Calculated properties

Formula & Symmetry & Case & measured & Method & Calculated smallest direct gap [eV] \\
\hline
SiC & P-6m2 & (11-20) facet, 6.2 Å film & bulk SiC (3C, F-43m): smallest direct gap = 6.0 eV (298 K) & vdW-DF & 0.939 \\
diamond (C) & - & (111) facet, 12.3 Å film, hydrogen-capped & bulk C (Fd-3m): smallest direct gap = 7.3 eV (ultraviolet reflectance with Kramers-Kronig analysis) & HSE06@PBE & 3.385 \\
Mo$_{2}$TeS$_{3}$ & Cm & two-dimensional crystal, 2 layers & - & DFT (LDA) & 0.678 \\
Rb$_{4}$HCl$_{3}$ & P4/mmm & (110) facet, 6.5 Å film & - & PBE0@PBE & 4.641 \\